Computed values

1. As2 Cs4 K1 Rb1 (space group #187): DFT-LDA (remark: doubtful: the average over energy may be far from the value at the Fermi level itself, and can even change the other way) DOS within ~0.4 eV of EF 0.634 states/eV per atom
2. As2 Cu1 Se1 (space group #156): HSE06+D3(BJ) DOS within ~0.4 eV of EF 0.396 states/eV per atom
3. Pd2Ge (space group P31m), Bi substituting for Pd (11-fold site), 1 in 18: r²SCAN DOS within ~0.4 eV of EF 0.240 states/eV per atom
4. Hf1 Pt3 Si4 Y2 (space group #115), Au incorporated on the Pt sublattice (Au(Pt)) (8-fold site), on 1 of 9 sublattice sites: r²SCAN DOS within ~0.4 eV of EF 0.298 states/eV per atom
5. HfZrCN (space group P3m1), W substituting for Hf (next to 6 C), 1 in 8: r2SCAN+SOC DOS within ~0.4 eV of EF 0.271 states/eV per atom
6. Au1 C1 Ti3 (space group #63), N incorporated on the C sublattice (N(C)), on 1 of 6 sublattice sites: r²SCAN DOS within ~0.4 eV of EF 0.699 states/eV per atom
7. Rh2 Sc1 Zr1 (space group #225), Nb incorporated on the Zr sublattice (Nb(Zr)), on 1 of 8 sublattice sites: GGA-PBEsol DOS within ~0.4 eV of EF 0.804 states/eV per atom
8. In2 Rh1 S4 (space group #74), neutral interstitial In (In(i)), calculated in a cell of 28 atoms: HSE DOS within ~0.4 eV of EF 0.131 states/eV per atom
9. Ga4 Pt3 Ru1 Y2 (space group #115), neutral interstitial Y (Y(i)), calculated in a cell of 30 atoms: r²SCAN DOS within ~0.4 eV of EF 0.410 states/eV per atom
10. Ag3Cl5 (space group C2/m): TM DOS within ~0.4 eV of EF 0.396 states/eV per atom
11. Au1 Ni4 Yb1 (space group #216): PBEsol+SOC (remark: doubtful; 4f moments left out) DOS within ~0.4 eV of EF 1.326 states/eV per atom, maximum spin magnetic moment on a single atom 0.000 Bohr magnetons
12. spinel MgV2O4 (space group Fd-3m): DFT-LDA (remark: not the ground state) DOS within ~0.4 eV of EF 0.689 states/eV per atom, spin polarization near EF 66.28 %, maximum spin magnetic moment on a single atom 1.634 Bohr magnetons; vs measured: ordered moment = 0.47 μB (for V, the component along c, at a low temperature, by neutron diffraction, on a single crystal)